orthorhombic NaY₂Rh₂O₇ [No. 36] by r2SCAN+rVV10 => largest atomic moment 0.26 μB, magnetisation 0.00 T, lead of parallel spins over the best other order -12 meV per magnetic atom
triclinic Sr₁₆Co₇PdMo₈O₄₈ [No. 2] by r2SCAN+U (remark: the magnetic order is undecided) => largest atomic moment 2.62 μB, magnetisation 0.10 T, lead of parallel spins over the best other order -6 meV per magnetic atom
TiTa6V12WS38 [P3] by r2SCAN (remark: the magnetic order is undecided) => largest atomic moment 1.53 μB, magnetisation 0.19 T, size of the spin polarisation at Fermi level 92 %
Fe3CoCu2 [Pmma] by r2SCAN (remark: the magnetic order is undecided) => largest atomic moment 2.98 μB, magnetisation 0.00 T, size of the spin polarisation at Fermi level 0.00 %, lead of parallel spins over the best other order -2 meV per magnetic atom
monoclinic AgS₃O₁₀ [No. 15] by r2SCAN => largest atomic moment 0.49 μB, magnetisation 0.00 T, lead of parallel spins over the best other order -26 meV per magnetic atom
orthorhombic Ta₃MoS₈ [No. 28] by r2SCAN+rVV10 (remark: the magnetic order is undecided) => largest atomic moment 0.19 μB, magnetisation 0.01 T, size of the spin polarisation at Fermi level 8 %, lead of parallel spins over the best other order -1 meV per magnetic atom
tetragonal Fe₂AlB₂ [No. 127] by r2SCAN => largest atomic moment 1.57 μB, magnetisation 0.79 T, size of the spin polarisation at Fermi level 79 %, lead of parallel spins over the best other order 15 meV per magnetic atom; vs experiment: Fe2AlB2 (orthorhombic Fe2AlB2 type, Cmmm): ordered moment 1.4 μB (for Fe, neutron powder diffraction); FeAl0.5B (alloy, Cmmm): saturation moment per atom 0.488 μB (5 K, SQUID saturation magnetization)
orthorhombic ZrNbMn₂FeSi [No. 36] by r2SCAN => largest atomic moment 2.44 μB, magnetisation 0.00 T, size of the spin polarisation at Fermi level 0.00 %, lead of parallel spins over the best other order -37 meV per magnetic atom
hexagonal Sc₆CoTe₂ [No. 189] by r2SCAN+rVV10 (remark: the magnetic order is undecided) => largest atomic moment 0.81 μB, magnetisation 0.10 T, size of the spin polarisation at Fermi level 11 %, lead of parallel spins over the best other order 1 meV per magnetic atom
RbMoS2 [P21/m] by r2SCANh => largest atomic moment 2.03 μB, magnetisation 0.00 T
cubic Ba₄Ir₆O₁₉ [No. 197] by r2SCAN => largest atomic moment 0.43 μB, magnetisation 0.00 T, size of the spin polarisation at Fermi level 0.00 %, lead of parallel spins over the best other order -8 meV per magnetic atom
SrMn3(P2O7)2 [P21/c] by r2SCAN+U (remark: the magnetic order is undecided) => largest atomic moment 4.28 μB, magnetisation 0.22 T, lead of parallel spins over the best other order -3 meV per magnetic atom
cubic CoAlF₆ [No. 225] by r2SCAN => largest atomic moment 3.13 μB, magnetisation 0.00 T
AlTcSi23O47 [P1] by r2SCAN (remark: the magnetic order is undecided) => largest atomic moment 2.69 μB, magnetisation 0.05 T, lead of parallel spins over the best other order 0.0 meV per magnetic atom
orthorhombic Y₂Hf₃Ge₄ [No. 62] by r2SCAN => largest atomic moment 0.19 μB, magnetisation 0.06 T, size of the spin polarisation at Fermi level 7 %
orthorhombic PaCo₅H₂ [No. 65] by r2SCAN => largest atomic moment 2.00 μB, magnetisation 0.83 T, size of the spin polarisation at Fermi level 6 %, lead of parallel spins over the best other order 59 meV per magnetic atom
Th2CoGe2 [C2/m] by r2SCAN => largest atomic moment 1.03 μB, magnetisation 0.00 T, size of the spin polarisation at Fermi level 0.00 %, lead of parallel spins over the best other order -36 meV per magnetic atom
rhombohedral Mn₂CoAs₃ [No. 166] by r2SCAN => largest atomic moment 3.88 μB, magnetisation 0.98 T, size of the spin polarisation at Fermi level 70 %, lead of parallel spins over the best other order 31 meV per magnetic atom
orthorhombic Gd₃HfO₅N [No. 36] by r2SCAN => largest atomic moment 6.86 μB, magnetisation 0.00 T, lead of parallel spins over the best other order -4 meV per magnetic atom
LaCoGe [P4/nmm] by PBEsol (remark: the magnetic order is undecided) => largest atomic moment 0.46 μB, magnetisation 0.07 T, size of the spin polarisation at Fermi level 26 %, lead of parallel spins over the best other order 1 meV per magnetic atom
triclinic Co₁₆MoO₆(TeO₄)(TeO₆)₃(TeO₃)₃ [No. 1] by r2SCAN+U+rVV10 => largest atomic moment 2.62 μB, magnetisation 0.19 T, lead of parallel spins over the best other order -9 meV per magnetic atom
KCo2S2 [I4/mmm] by r2SCAN (remark: the magnetic order is undecided) => largest atomic moment 2.20 μB, magnetisation 0.00 T, size of the spin polarisation at Fermi level 0.00 %, lead of parallel spins over the best other order -1 meV per magnetic atom
rhombohedral AlCr₂VO₆ [No. 146] by r2SCAN => largest atomic moment 2.39 μB, magnetisation 0.25 T, lead of parallel spins over the best other order -65.2 meV per magnetic atom
Gd2Lu2ScH5O5 [I-4m2] by HSE06 => largest atomic moment 6.84 μB, magnetisation 0.00 T, lead of parallel spins over the best other order -1 meV per magnetic atom
orthorhombic CrB [No. 62] by r2SCAN => largest atomic moment 1.07 μB, magnetisation 0.00 T, size of the spin polarisation at Fermi level 0.00 %, lead of parallel spins over the best other order -20 meV per magnetic atom
trigonal Zr₄Fe₆RuAl [No. 164] by r2SCAN => largest atomic moment 2.55 μB, magnetisation 0.00 T, size of the spin polarisation at Fermi level 0.00 %, lead of parallel spins over the best other order -10 meV per magnetic atom
LiCa4FePd10O16 [I-42m] by r2SCAN => largest atomic moment 3.27 μB, magnetisation 0.11 T, lead of parallel spins over the best other order 21 meV per magnetic atom
tetragonal AgSb₄Te₄F₃₀ [No. 82] by r2SCAN+rVV10 (remark: the magnetic order is undecided) => largest atomic moment 0.55 μB, magnetisation 0.02 T, lead of parallel spins over the best other order 0.0 meV per magnetic atom
Cs2Be17FeHf18Te18 [C2] by r2SCAN+rVV10 (remark: the magnetic order is undecided) => largest atomic moment 1.24 μB, magnetisation 0.00 T, size of the spin polarisation at Fermi level 0.00 %
Ca11Co8PdGe12O48 [C2] by r2SCAN+U => largest atomic moment 3.07 μB, magnetisation 0.00 T, lead of parallel spins over the best other order -10 meV per magnetic atom
tetragonal SrVN₂ [No. 129] by r2SCAN+rVV10 => largest atomic moment 0.63 μB, magnetisation 0.00 T, lead of parallel spins over the best other order -18 meV per magnetic atom
BaSr11Fe8O24 [Cm] by r2SCAN+U => largest atomic moment 3.74 μB, magnetisation 0.00 T, lead of parallel spins over the best other order -200 meV per magnetic atom